DFT results

cubic ScB12, (110) in-plane biaxial strain of -0.75% by LAK => mean atomic volume 7.7 Å³ per atom [observed: unstrained ScB12 (Fm-3m): volume = 7.80 Å³/atom (diffraction)]
B2 YZn (Pm-3m) by DFT (PBE) => DOS near EF (about ±0.2 eV) 1.135 states/eV per atom, ⟨vF⟩ 3.038 10⁵ m/s
Ti2SrPbO6 (P4mm), +1.5% strain applied along the [110] axis by rVV10 => calculated lowest direct band-gap energy E_dir 2.251 eV
V3Ca5O12 (P-1) by PBE+U => maximum site-projected spin moment 1.000 μ_B
anti-K2NiF4-type Bi2Ca4O by DFT (PBEsol) (remark: without LO-TO splitting) => top zone-centre optical mode 318 1/cm
Fe3Mn (P-6m2) by DFT (PBEsol) (remark: doubtful) => ⟨vF⟩ 3.325 10⁵ m/s
MgZnO2 (Pmn21) by revPBE+D3 => mean atomic volume 12.4 Å³ per atom
MnFeCo3Pt3 (R-3m) by DFT (PBE) => DOS near EF (about ±0.2 eV) 1.001 states/eV per atom, spin polarisation in the vicinity of the Fermi level -40.86 %, maximum site-projected spin moment 3.074 μ_B
Ba2OI2 (Cmmm), uniaxial ε_[010] = +2%, ε⊥ = 0 by GLLB-SC => calculated energy gap 4.98 eV
Al6FeSm2P4 (R-3m) by DFT (PBE) => E_f -0.57 eV/atom
Ni2Si (I4/mmm), in the Pt2Si lattice by SevenNet-0 (machine-learned potential) (remark: doubtful) => softest optical mode frequency at q = 0 (negative if unstable) 115.3 1/cm
BaSrZr2O6 (R3m), +1.5% biaxial strain in the (0001) plane by DFT (PBEsol) => average electron effective mass 0.58 m_e
MoP (P63/mmc) by DFT (PBEsol) => DOS near EF (about ±0.2 eV) 0.425 states/eV per atom
Sn2BiLiO6 (R3), P = 4 GPa by HSE06@PBE => calculated lowest direct band-gap energy E_dir 4.030 eV
ZrHfF8 (P2) by PBE+D3(BJ) (remark: doubtful) => β (conventional cell) 115.3 °
W2S3Se, freestanding sheet, +1% in-plane uniaxial strain perpendicular to the shortest lattice vector, other dimensions fixed by HSE06 hybrid DFT => calculated lowest direct band-gap energy E_dir 2.373 eV
SiO2 (P6422) by DFT (PBE) => calculated lowest direct band-gap energy E_dir 5.697 eV [observed: SiO2 (P42/mnm): optical gap = 8.75 eV (single crystal, 290 K, optical absorption threshold)]
YScInN3 (P3m1) by GW (G0W0 from PBEsol) => calculated energy gap 2.06 eV
MoTaHfC3 (P-3m1), -2.25% strain applied along the [11-20] axis by PET-MAD-S 1.6 (machine-learned potential) => mean atomic volume 11.2 Å³ per atom
Hg4S3Te (P-4m2), P-4m2 ordered phase by SevenNet-l3i5 (machine-learned potential) => mean atomic volume 29.3 Å³ per atom
rhombohedral KAsF6 (R-3), +1.5% strain applied along the [11-20] axis by DFT (PBE) (remark: without LO-TO splitting) => top zone-centre optical mode 641 1/cm [observed: unstrained KAsF6 (R-3): highest zone-centre phonon = 703 cm⁻¹ (powder, infrared absorption)]
ferroelectric NbLiO3 (R3c), Cc input geometry by WC (remark: doubtful: it includes the strain energy of another functional's geometry) => relative energy E_rel (reference: R-3 structure) -21.59 meV per atom
Co6HfGe4Si2 (P-6m2), (11-20) in-plane biaxial strain of +1% by r2SCAN meta-GGA => calculated energy gap 0.00 eV
W7Ta (C2/m) by PET-MAD-S 1.6 (machine-learned potential) => mean atomic volume 16.2 Å³ per atom
Al3LuO6 (R3) by PBE+D3 => average electron effective mass 0.37 m_e
Ge2SSe (Pmmn) by DFT (PBEsol) (remark: without LO-TO splitting) => top zone-centre optical mode 209 1/cm
Rb2PdC2 (P-3m1) by DFT (PBE) => mean atomic volume 27.4 Å³ per atom [observed: volume = 26.30 Å³/atom (diffraction)]
In2Al2As3Bi (Pm) by DFT (PBEsol) => E_f -0.17 eV/atom
ZnCdS2 (P3m1) by DFT-LDA => hole effective mass mh* harmonically averaged over directions 0.397 m_e
Ti3VO8 (C2/m) by DFT (PBE) => minimum distance from V to its nearest neighbors 1.927 Å, distance from V to its farthest first-shell neighbor 1.962 Å
half-Heusler RuVSb (F-43m) by r2SCAN+SOC => G_VRH 53.77 GPa, aggregate Young's modulus Y (VRH) 146.4 GPa, elastic constant C11 255.4 GPa, elastic constant C12 135.8 GPa, elastic constant C44 50.09 GPa, Poisson's ratio (Voigt–Reuss–Hill average) 0.361
ZnCdSSe (P3m1), in the HgZnSSe lattice by DFT-LDA => calculated energy gap 0.92 eV [observed: Cd0.5Zn0.5S0.5Se0.5 (wurtzite, P63mc): band gap = 2.45 eV (film, 300 K, optical transmission)]